Computed values

At the N12-SX level, BeHg2Zn2Se5 (space group I-4m2) shows a calculated direct band gap of 1.379 eV.
At the DD-RSH-CAM level, Mg3Cd3Se5Te (space group P3m1) (uniaxial strain ε = -2.4% along [0001]) shows a calculated direct band gap of 2.002 eV.
According to r2SCAN0, SrCa4CdSe6 (space group C2/m) (-2.4% (010) biaxial strain) has a calculated direct band gap of 3.966 eV.
According to DFT-HSE06, Pb5ZnSe6 (space group C2/m) has a calculated direct band gap of 1.373 eV.
According to SCAN, Ge3Si (space group P3m1) (+1% biaxial strain in the (0001) plane) (remark: doubtful: the gap is so narrow that the bands may be crossed or inverted) has a calculated direct band gap of 0.101 eV.
At the DFT-HSE06 level, CsAu (space group Fm-3m) shows a calculated direct band gap of 2.646 eV.
At the DFT-PBEsol level, SrAl2C2 (space group P-3m1) (-0.5% (0001) biaxial strain) shows a calculated direct band gap of 1.277 eV.
According to HLE17, Al3BN4 (space group R3m) has a calculated direct band gap of 4.552 eV.
At the DFT-HSE06 level, Ga2AlAsSb2 (space group P3m1) (cell parameters taken from Ga2AlPSb2) shows a calculated direct band gap of 0.277 eV.
According to DD-r2SCANH, LiNbO3-type ZnGeO3 (space group R3c) has a calculated direct band gap of 4.709 eV.
According to AM05, In2AlGaSe6 (space group P1) (at p = 4 GPa) has a calculated direct band gap of 1.066 eV.
According to AM05, Mg2SnSiN4 (space group I-42m) (at p = 2 GPa) has a calculated direct band gap of 1.980 eV.
At the mBJ level, HfTiGe2O8 (space group I-4) (cell parameters taken from HfZrGe2O8) shows a calculated direct band gap of 3.499 eV.
According to r2SCANh, InAlP2 (space group P-4m2) (-3% (100) biaxial strain) has a calculated direct band gap of 1.766 eV. In experiments on Al0.5In0.5P (alloy, F-43m), the smallest direct gap is 2.69 eV (film, 5 K).
According to TASK, SrB2Se4 (space group Cccm) has a calculated direct band gap of 2.708 eV.
According to PBE0, NaHS (space group I4/m) (+1.2% biaxial strain in the (001) plane) has a calculated direct band gap of 4.667 eV.